Calculated properties

HSE12s predicts that tetragonal Ag4 Au4 Sn1 in I4/mmm has a calculated bandgap energy of 0.00 eV.

HISS predicts that the orthorhombic As1 Sc1 Se1(001) surface in Pnma (4.5 Å thin film) has a calculated bandgap energy of 1.14 eV.

MS-B86bl predicts that the tetragonal As1 Rh2 Si1 Sr1(100) surface in I4mm (6.2 Å thin film) has a calculated bandgap energy of 0.00 eV.

HSEsol predicts that the (001) surface of HfCoSi2 in Cmcm (3.9 Å film) has a calculated bandgap energy of 0.00 eV.

DFT-r2SCAN predicts that the B20 PdAl(110) surface (13.7 Å thin film) has a calculated bandgap energy of 0.00 eV.

DFT-PBEsol gives tetragonal Cd4 Pb1 Te5 in I4/m a calculated bandgap energy of 0.00 eV.

DFT-HSE06 gives rhombohedral Au1 Ni1 Pt3 Sc1 in R3m a calculated bandgap energy of 0.00 eV.

HISS gives the orthorhombic Ag2 In1(010) surface in Pnma (8.4 Å thin film) a calculated bandgap energy of 0.00 eV.

r2SCAN+D3(BJ) predicts that the tetragonal Cd5 S2 Se3(100) surface in I$\bar{4}$m2 (6.3 Å thin film) has a calculated bandgap energy of 1.90 eV.

DFT-HSE06 predicts that the orthorhombic Au1 Ga1(110) surface in Pnma (7.8 Å thin film) has a calculated bandgap energy of 0.00 eV. As measured, bulk Au1 Ga1 (Pnma) has a band gap of 0 eV (a metal, no gap).

SCAN+rVV10 gives the orthorhombic K2 Pt1 Sb2(100) surface in Cmcm (13.8 Å thin film) (remark: doubtful: the cells may differ in a second way, such as a distortion that only some of them made, so their differences needn't come from the stated change) a calculated bandgap energy of 0.67 eV.

HSEsol gives the (010) surface of BiInO3 in Pna21 (8.4 Å film) a calculated bandgap energy of 3.72 eV.

HISS predicts that the monoclinic Cu1 Hg1 In1 Te3(010) surface in Cm (4.4 Å thin film) has a calculated bandgap energy of 2.15 eV.

PBEsol+D3(BJ) gives rhombohedral Be1 Cd3 Se1 Te3 in R3m a calculated bandgap energy of 0.95 eV.

DFT (LDA) predicts that L12 USn$_3$ (remark: not the ground state) has a calculated bandgap energy of 0.00 eV. As measured, USn3 (Pm-3m) has a band gap of 0 eV (a metal, no gap).

CAM-B3LYP predicts that WO3 in Cc has a calculated bandgap energy of 5.65 eV. In experiments on WO3 (P21/c), the band gap is 2.6 eV.

DFT-HSE06 gives the (001) surface of Ta2Mn in I4/mmm (14.5 Å film) a calculated bandgap energy of 0.00 eV.

r2SCAN+SOC predicts that the (11-20) surface of ScInSe2 in R3m (3.8 Å film) has a calculated bandgap energy of 2.17 eV.

DFT-HSE06 gives the (010) surface of Ba6NO3F2 in C2/m (11.7 Å film) a calculated bandgap energy of 0.00 eV.

HSE12s gives the rhombohedral Ba1 Cl1 N1 Sr1(11$\bar{2}$0) surface in R3m (3.9 Å thin film) a calculated bandgap energy of 1.72 eV.

DFT-HSE06 gives the cubic Ga3 Mg1(111) surface in Pm$\bar{3}$m (4.8 Å thin film) a calculated bandgap energy of 0.00 eV.

HISS predicts that cubic silver astatide (AgAt) in F$\bar{4}$3m has a calculated bandgap energy of 1.84 eV.

DFT-HSE06 predicts that tetragonal Hf5 In1 Ru4 in P4/mmm has a calculated bandgap energy of 0.00 eV.

HISS gives the (101) surface of Nb4Sn3 in I4/mmm (10.6 Å film) a calculated bandgap energy of 0.00 eV.